At the DFT-PBEsol level, AsI$_5$Mg$_4$ (P$\bar{6}$2m, no. 189) shows a theoretical density of 3.827 g/cm^3, an average nearest-neighbour interatomic distance of 2.709 angstrom, a lattice parameter a of 8.285 angstrom, a unit-cell parameter c of 5.888 angstrom and a ⟨d⟩ from the I site to its 3 NNs of 2.900 angstrom.
According to PBE+D3(BJ), AlPN2 (P3m1) has a theoretical density of 2.791 g/cm^3, an average nearest-neighbour interatomic distance of 1.807 angstrom, a lattice parameter a of 3.082 angstrom, a unit-cell parameter c of 18.66 angstrom and a ⟨d⟩ from the P site to its 3 NNs of 1.831 angstrom.
According to DFT-PBE, Mn4GeS8 (F-43m) has a theoretical density of 4.285 g/cm^3, an average nearest-neighbour interatomic distance of 2.239 angstrom, a lattice parameter a of 9.476 angstrom and a ⟨d⟩ from the Mn site to its 9 NNs of 2.491 angstrom.
Measurements on Sn (I4/mmm) find a = 3.182, c = 5.831 Å (diffraction). Measurements on Sn (white, I41/amd) find a density of 7298 kg/m³, or 7.298 g/cm³ (293 K). At the DFT-PBE level, body-centered tetragonal tin (I4/mmm, no. 139) (I4/mmm before relaxation) shows a theoretical density of 7.069 g/cm^3, an average nearest-neighbour interatomic distance of 3.334 angstrom, a lattice parameter a of 4.069 angstrom, a unit-cell parameter c of 3.369 angstrom and a shortest interatomic distance involving Sn of 3.334 angstrom.